LuIr2 (Fd-3m): theory against experiment

Volume
- calculated, PBE0: 17.29 Å³/atom
- calculated, PBE: 17.68 Å³/atom
- calculated, HSE06: 17.28 Å³/atom
- calculated, PBEsol: 17.06 Å³/atom
- calculated, optB88-vdW: 17.66 Å³/atom
- calculated, SCAN: 16.88 Å³/atom
- calculated, r2SCAN+D4: 17.19 Å³/atom
- calculated, HSEsol: 16.91 Å³/atom
- calculated, LDA: 16.7 Å³/atom
- calculated, vdW-DF3-opt2: 17.36 Å³/atom
- calculated, B3LYP: 17.97 Å³/atom
- calculated, BEEF-vdW: 17.86 Å³/atom
- calculated, MS2: 17.05 Å³/atom
- calculated, r2SCAN: 17.32 Å³/atom
- experiment: 17.30 Å³/atom (diffraction)
- experiment: 17.25 Å³/atom (diffraction)

Band gap
- calculated, WC: 0.00 eV
- calculated, MS2: 0.00 eV
- calculated, PBE: 0.00 eV
- calculated, HSE06: 0.00 eV
- calculated, rMS-RPBEl: 0.00 eV
- calculated, r2SCAN: 0.00 eV
- calculated, PBEsol: 0.00 eV
- experiment: 0 eV (a metal, no gap)

Lattice constant a
- calculated, HSE06+D3: 7.369 Å
- calculated, LDA: 7.373 Å
- calculated, PBE0: 7.459 Å
- calculated, vdW-DF-cx: 7.439 Å
- calculated, revPBE+D3: 7.422 Å
- calculated, PBEsol: 7.425 Å
- calculated, PBE+D3: 7.448 Å
- calculated, HSE06: 7.457 Å
- calculated, r2SCAN: 7.463 Å
- calculated, B3LYP: 7.555 Å
- calculated, PBE: 7.514 Å
- calculated, LAK: 7.524 Å
- calculated, BLYP: 7.624 Å
- calculated, RPBE: 7.559 Å
- experiment: 7.46 Å (diffraction)
- experiment: 7.443 Å (diffraction)